DFT results

## LuH$_3$O$_3$ in P6$_3$, no. 173
B3LYP results
calculated minimum direct energy gap: 6.117 eV

## CaC6 in Pm-3m, on the lattice of CaB6
DFT (PBEsol) results
density of states within about 0.2 eV of the Fermi energy: 0.543 states/eV per atom

## Ge$_{11}$Si in P3m1, no. 156
r²SCAN+D3(BJ) results
remark: doubtful
CBM effective mass: 0.07 m_e

## rock-salt YN in Fm-3m
DFT (PBEsol) results
ΔE$_f$: -1.87 eV per atom
observed: formation enthalpy = -71.5 kcal/mol (fcc, 298 K)

## AuScF$_4$ (gold scandium fluoride) in R$\bar{3}$m, no. 166
SevenNet-0 (machine-learned potential) results
remark: without LO-TO splitting
top zone-centre optical mode: 460 cm-1

## intermetallic SrAl$_4$ in I4/mmm, no. 139, uniaxial [001] strain of -1.5%
DFT (PBE) results
lowest optical-branch frequency at the BZ center (negative for an imaginary mode): 51.84 cm-1

## Hf$_2$ZrC$_3$ (hafnium zirconium carbide) in I4/mmm, no. 139, constrained to the Hf$_2$TaC$_3$ lattice
DFT (PBE) results
average nearest-neighbour interatomic distance: 2.279 Å
average distance from the Zr site to its 6 nearest neighbors: 2.296 Å

## NaC (sodium carbide) in I4$_1$/acd, no. 142, (001) biaxial strain, ε = +1.5%
PET-OMAD-S (machine-learned potential) results
E$_{strain}$: 1.562 meV atom⁻¹
average in-plane stress (tensile positive): 0.941 GPa

## AgLiCuS2 in I-4m2, at 4 GPa
PET-OMat-S (machine-learned potential) results
mean atomic volume: 15.5 A^3/atom

## TiO$_2$ (titanium oxide) in P6$_2$22, no. 180
DFT (PBEsol) results
ρ$_{calc}$: 2.243 g/cc
average nearest-neighbour interatomic distance: 1.808 Å
cell parameter a: 5.713 Å
unit cell dimension c: 6.274 Å
average distance from the Ti site to its 4 nearest neighbors: 1.808 Å
observed: TiO2 (rutile, P42/mnm): density = 4.25 g/cm³

## MgZnZr$_4$O$_{10}$ (magnesium zinc zirconium oxide) in Amm2, no. 38
rigid-ion Morse (force field) results
mean atomic volume: 13.8 A^3/atom

## GaAl6As6Sb in R3m, -1% biaxial strain in the (0001) plane
DFT (PBE) results
mean atomic volume: 24.1 A^3/atom

## ScPb$_2$NbO$_6$ (scandium lead niobium oxide) in Amm2, no. 38, ε$_{biax}$ = +2% in the (001) plane, all other strains zero
DFT (PBEsol) results
remark: doubtful
shortest Pb–neighbor distance in the first coordination shell: 2.367 Å

## wurtzite CdSe, (0001) biaxial strain, ε = -2.4%
DFT (PBE) results
CBM effective mass: 0.06 m_e
observed: unstrained CdSe (P63mc): electron mass = 0.13 m_e (at Γ)

## FeTe (iron telluride) in P6$_3$/mmc, no. 194
SevenNet-l3i5 (machine-learned potential) results
mean atomic volume: 18.5 A^3/atom
observed: volume = 17.67 Å³/atom (diffraction)

## NbRu$_4$MoC$_6$ (niobium ruthenium molybdenum carbide) in P$\bar{6}$m2, no. 187
DFT (PBE) results
density of states within about 0.4 eV of the Fermi energy: 0.523 states/eV per atom

## ZrMoSe$_2$Te$_2$ in Cm, no. 8, uniaxial [001] strain of +2%
DFT (PBEsol) results
calculated bandgap: 0.00 eV

## simple cubic Bi in Pm-3m
r2SCAN meta-GGA results
mean atomic volume: 34.5 A^3/atom
observed: Bi (R-3m): volume = 35.38 Å³/atom (diffraction)

## ZrMoN2 in P-3m1, P-3m1 order with 8% unlike pairs
DFT (PBEsol) results
density of states within about 0.4 eV of the Fermi energy: 0.440 states/eV per atom
ΔE vs. P3m1 order: 18.49 meV atom⁻¹

## Sn$_2$GePb in P3m1, no. 156, uniaxial [0001] strain of -3%
DFT (PBEsol) results
density of states within about 0.2 eV of the Fermi energy: 0.178 states/eV per atom
average electron speed at the Fermi level: 3.934 10⁵ m/s
uniaxial tensile stress (negative in compression): -1.985 GPa

## Ce$_2$YScO$_6$ (cerium yttrium scandium oxide) in P3m1, no. 156, shear strain of +1.5% between the [0001] and [1$\bar{1}$00] directions
DFT (PBEsol) results
largest atomic spin magnetic moment: 0.888 μB
E$_{strain}$: 0.668 meV atom⁻¹
shearing stress: 1.071 GPa

## LaKO$_2$ (lanthanum potassium oxide) in P6$_3$/mmc, no. 194
SevenNet-0 (machine-learned potential) results
lowest optical-branch frequency at the BZ center (negative for an imaginary mode): 30.28 cm-1

## w-BN, uniaxial [0001] strain of +2%
DFT (PBEsol) results
cell parameter a: 2.540 Å
unit cell dimension c: 4.289 Å
ρ$_{calc}$: 3.439 g/cc
average nearest-neighbour interatomic distance: 1.562 Å
shortest N–neighbor distance in the first coordination shell: 1.562 Å
longest N bond length in the first coordination shell: 1.607 Å
observed: unstrained BN (wurtzite, P63mc): a = 2.55 Å (300 K), density = 3.49 g/cm³ (296 K)

## InGaZnO$_4$ (indium gallium zinc oxide) in R3m, no. 160, uniaxial [11$\bar{2}$0] strain of +2.4%
DFT-LDA results
calculated bandgap: 0.88 eV
observed: unstrained InGaZnO4 (R-3m): band gap = 3.5 eV (single crystal)